crystal  symmetry  case  method  remark  result  measured
orthorhombic LaTaO4  -  -  r2SCAN+rVV10  -  largest acousto-optic figure of merit for longitudinal sound 1.41 10⁻¹⁵ s³/kg; largest Brillouin figure n⁷p²/ρv 72.0 10⁻⁹ m² s/kg; change of the mean refractive index with pressure 2.54 10⁻³ per GPa; largest stress-optic coefficient 3.67 per TPa  -
LiSr2Fe2N3  C2/c  -  r²SCAN  -  highest vibration at Γ, without the longitudinal shift 655 cm⁻¹; share of the strongest infrared line in the strength of all 30 %; strength of the strongest infrared line 1367 km/mol per formula unit; strength per volume of all the infrared lines 37.90 km/mol per Å³; frequency of the strongest infrared line 607 cm⁻¹  -
LiCaTa2O6F  Imma  -  r²SCAN  -  formation energy -3.23 eV per atom  -
Mn3FeS6  P1  -  HSE  -  computed band gap 1.69 eV  -
orthorhombic CdGeAsP  I212121  -  a fit to the RPA's screening (on r2SCAN's bands)  -  inverse range of the screening 1.20 Å⁻¹  -
Sc2InN  P63/mmc  -  r²SCAN  -  shear modulus 75 GPa; Young's modulus 184 GPa  -
tetragonal Cu2AlBS4  I-4  -  r2SCAN+rVV10  -  lattice thermal conductivity in its best direction at 300 K by the Boltzmann equation in r2SCAN 8.37 W/(m K)  -
AgCrF4  P21/c  -  r²SCAN  -  highest vibration at Γ, without the longitudinal shift 599 cm⁻¹; share of the strongest infrared line in the strength of all 31 %; strength of the strongest infrared line 572 km/mol per formula unit; strength per volume of all the infrared lines 24.07 km/mol per Å³; frequency of the strongest infrared line 557 cm⁻¹  -
orthorhombic Ca3SnF2  Pnma  -  HSE  -  computed band gap 1.45 eV  -
tetragonal Cu2GaAlTe4  I-4  -  full matrix elements in PBEsol, on HSE06's bands  not converged  electron mobility from full matrix elements 690 cm²/(V s)  -
tetragonal ordered In0.5Al0.5Sb  P-4m2  start: r²SCAN, carriers: electrons  G₀W₀@r2SCAN, with spin-orbit coupling where it matters, at 300 K  -  density-of-states mass of the electrons by G0W0 0.11 mₑ  -
TaMo2Be2  P4/mbm  (310) surface  r²SCAN  -  surface energy 3.32 J/m²  -
hexagonal Y2In  P63/mmc  -  r2SCAN, for the best-conducting or the mean polarisation  above a zero of ε1 at 0.71 eV that is too damped to count  energy of the lowest plasmon for the best-conducting or the mean polarisation 12.78 eV  -
monoclinic Ti4N5  C2/m  -  r²SCAN  -  bulk modulus 246 GPa  -
rhombohedral NiGeF6  R-3  -  r2SCAN+U  -  formation energy -2.55 eV per atom  -
ZnCN2  I-4m2  -  DD-RSH-CAM with spin-orbit coupling  -  computed band gap 5.70 eV  ZnCN2 (I-42d): band gap 4.32 eV (indirect gap)
(104)-oriented tetragonal PdCu5Al2 surface  P4/mmm  -  r²SCAN  -  work function 4.74 eV  -
orthorhombic Sc6MgIr5  Immm  -  r²SCAN  -  net magnetic moment 0.00 μB per atom  -
rhombohedral Mg2Fe3Al  R-3m  -  r²SCAN  -  computed band gap 0.00 eV  -
Ba10Bi4O3  I4/mmm  (103) surface  r²SCAN  -  work function 2.24 eV  -
BaY2PdO5  P4/mbm  -  r²SCAN  -  lattice thermal conductivity in its best direction at 300 K by the Boltzmann equation in r2SCAN 3.81 W/(m K)  -
hexagonal Ru7B3  P63mc  -  r²SCAN  -  resistivity at 300 K of a square wire 8 nm wide in r2SCAN, with any correction for spin-orbit coupling 119.4 μΩ cm; Drude lifetime of the electrons at 300 K in r2SCAN, with any correction for spin-orbit coupling 4.9 fs; phonon-limited resistivity at 77 K by Ziman's formula in r2SCAN, with any correction for spin-orbit coupling 19.06 μΩ cm; plasma energy in r2SCAN, with any correction for spin-orbit coupling 2.72 eV; rise of the phonon-limited resistivity with temperature at 300 K 0.376 % per K; ratio of the highest to the lowest resistivity by direction in r2SCAN, with any correction for spin-orbit coupling 1.45  -
ScFe4Ga4Al4  I4/mmm  -  r²SCAN  -  largest atomic moment 2.07 μB; magnetisation 0.46 T; size of the spin polarisation at Fermi level 31 %; lead of parallel spins over the best other order 30 meV per magnetic atom  -
rhombohedral Ni3C  -  -  r²SCAN  -  ratio of the second-greatest to the greatest of the three principal plasma energies 0.82; share of sunlight that a flat surface absorbs 43 %; transmittance of daylight through a film 10 nm thick 30 %; plasmonic quality −ε1/ε2 at 633 nm 0.18; reflectance at 633 nm 54 %; contrast of the reflectance between polarisations at 633 nm 11 points  -
triclinic FeB2O4  P-1  -  r2SCAN+U  -  free path beyond which half of the heat is carried at 300 K by the Boltzmann equation in r2SCAN+U 25.3 nm; share of the heat-carrying phonons' scattering that is by four-phonon collisions at 300 K by the Boltzmann equation in r2SCAN+U 7.0 %  -
orthorhombic Ru3IrO8  Immm  -  r²SCAN  -  ratio of the second-greatest to the greatest of the three principal plasma energies 0.98; share of sunlight that a flat surface absorbs 57 %; transmittance of daylight through a film 10 nm thick 65 %; plasmonic quality −ε1/ε2 at 633 nm 0.33; reflectance at 633 nm 46 %; contrast of the reflectance between polarisations at 633 nm 7 points  -
tetragonal PbZrO4  I41/a  -  HSE  -  computed least direct gap 2.97 eV  -
orthorhombic Tb2SnS5  Pbam  -  r²SCAN  -  volume 21.0 Å³ per atom  volume 20.64 Å³/atom (293 K, diffraction)
orthorhombic CdMnSnO4  Imma  temperature: 300, mass of: Mn, mass: 112.4  Boltzmann equation in r2SCAN+U, with Mn's mass set to 112.4  without scattering by electrons or spins  mean lattice thermal conductivity at 300 K by the Boltzmann equation in r2SCAN+U, with one element's mass changed 8.75 W/(m K); lattice thermal conductivity in its best direction at 300 K by the Boltzmann equation in r2SCAN+U, with one element's mass changed 10.42 W/(m K); lattice thermal conductivity in its worst direction at 300 K by the Boltzmann equation in r2SCAN+U, with one element's mass changed 7.90 W/(m K); ratio of the best direction's lattice thermal conductivity to the worst's at 300 K by the Boltzmann equation in r2SCAN+U, with one element's mass changed 1.32; mean lattice thermal conductivity with one isotope of each element at 300 K by the Boltzmann equation in r2SCAN+U, with one element's mass changed 8.82 W/(m K); lattice thermal conductivity along a at 300 K by the Boltzmann equation in r2SCAN+U, with one element's mass changed 7.90 W/(m K)  -
(013)-oriented orthorhombic Sc7Al3 surface  Immm  -  GGA-PBEsol  -  surface energy 1.48 J/m²  -
half-Heusler ThNiSn  -  -  r2SCAN's bands fitted to HSE06's (with spin-orbit coupling)  -  band gap of the bands used, in HSE06 with spin-orbit coupling 0.20 eV  -
tetragonal ordered Mg0.5Hg0.5Te  I-42d  -  DD-RSH-CAM with spin-orbit coupling  -  computed excess of the least direct gap over the band gap by DD-RSH-CAM 0.00 eV  -